At the rev-vdW-DF2 level, Ti4C3N (Pm-3m) shows a heat of formation of -1.27 eV atom⁻¹.

At the HSE level, BaSrMg4In2Ga2 (Amm2) shows a mean atomic volume of 27.2 Å³/atom.

According to SevenNet-l3i5 (machine-learned potential), MgZrCu4 (F-43m) has a lowest optical phonon frequency at Γ (imaginary shown as negative) of 91.05 1/cm.

At the HSE level, L12 CrPd3 (Pm-3m) (remark: not the ground state) shows a lowest optical phonon frequency at Γ (imaginary shown as negative) of 133.7 1/cm.

At the GGA-PBEsol level, Bi4As2Se3S (Cm) shows a B_0 of 39 GPa.

According to HISS+SOC, ZrV2C (Cmcm) has a mean atomic volume of 12.6 Å³/atom.

At the TM level, lithium arsenide (Li3As) (Fm-3m) shows a mean atomic volume of 13.8 Å³/atom. In experiments on Li3As (P63/mmc), the volume is 16.27 Å³/atom (diffraction).

According to GGA-PBEsol, TiWAu (P-3m1) has a lowest optical phonon frequency at Γ (imaginary shown as negative) of 84.58 1/cm, a phonon-limited in-plane resistivity ρ_ab at 300 K of 60.62 uOhm cm, a c-axis ρ_e-ph at 300 K of 36.61 uOhm cm, an electron-phonon coupling constant λ of 0.558 and a 300 K electron mean free path of 2.903 nm.

At the rSCAN level, Nb5Al3 (Cmmm) shows an average DOS within approximately ±0.2 eV of the Fermi level of 0.603 states/eV per atom.

According to MS-PBEl, Ca2CdZn2Te5 (I-4m2) has a heat of formation of -0.80 eV atom⁻¹.

According to r²SCAN, TaTiWSi6 (Fmm2) has a heat of formation of -0.36 eV atom⁻¹.

At the HSE level, Sc4AlGa3 (Cm) (external pressure of 10 GPa) shows a mean atomic volume of 17.9 Å³/atom.

According to RPA@r2SCAN, niobium gallium carbide (Nb2GaC) (R3m) has a heat of formation of -0.61 eV atom⁻¹.

At the HSE level, silver niobate (AgNbO3) (R-3c) shows a calculated energy band gap of 2.44 eV. When AgNbO3 (phase not stated) is measured, the band gap is 2.86 eV.

According to GGA-PBEsol, CaCuGeSi2 (I4mm) (remark: without LO-TO splitting) has a highest optical phonon frequency at Γ of 315 1/cm.

At the SevenNet-0+D3(BJ) (machine-learned potential) level, CsZnSb (P63/mmc) shows a shear modulus (VRH average) of 8.53 GPa, a Young's modulus E in the Hill approximation of 22.17 GPa, an elastic constant C11 of 43.75 GPa, an elastic constant C12 of 24.57 GPa, an elastic constant C13 of 7.78 GPa and an elastic constant C33 of 19.95 GPa.

At the r²SCAN level, Cs4AuI2Cl (P2/m) shows an average high-frequency dielectric constant of 2.784 and a static refractive index n(0) averaged over directions of 1.668.

At the r2SCAN+D3(BJ) level, titanium tritelluride (TiTe3) (P21/m) shows a crystal density of 6.622 g cm⁻³, a mean nearest-neighbour distance of 2.815 Å, a lattice parameter a of 5.869 Å, a unit-cell parameter b of 3.732 Å, a lattice parameter c of 9.961 Å and a conventional unit-cell parameter β of 98.12 °.

According to HSE, NbMo3 (Immm) has an average DOS within approximately ±0.4 eV of the Fermi level of 0.420 states/eV per atom.

At the SevenNet-l3i5 (machine-learned potential) level, SrRu2O6 (P-31m) shows a heat of formation of -1.44 eV atom⁻¹.

According to HSE, filled beta-cristobalite-type CsTaN2 has a calculated E_g^dir of 3.155 eV. When it is measured, the band gap is 2.2 eV (powder, diffuse reflectance).

According to GGA-PBEsol, Pb3SnTe4 (R-3m) has a shear modulus (VRH average) of 28.28 GPa, a Young's modulus E in the Hill approximation of 70.24 GPa, an elastic constant C11 of 81.62 GPa, an elastic constant C12 of 19.19 GPa and an elastic constant C13 of 35.02 GPa.

At the OFR2 level, InGa3P3As (R3m) shows a mean atomic volume of 21.9 Å³/atom.

At the r²SCAN level, Sc2NiTl (P4/mmm) (remark: without LO-TO splitting) shows a highest optical phonon frequency at Γ of 251 1/cm.